Simulation summary

rVV10 run on W2S (P4/nmm) finished: density of states within about 0.2 eV of the Fermi energy = 0.589 states/eV per atom
HSE run on L12 TaCo3 (Pm-3m), +0.75% biaxial strain in the (001) plane finished: V/N = 11.6 Å³ per atom; vs experimental value: unstrained TaCo3 (Pm-3m): volume = 12.36 Å³/atom (diffraction)
GGA-PBEsol run on ordered W1.5Mo0.5Ru (Cmmm, no. 65) finished: density of states within about 0.2 eV of the Fermi energy = 0.782 states/eV per atom
GGA-PBEsol run on GaAl2As3 (Immm, no. 71) finished: E_form = -0.17 eV per atom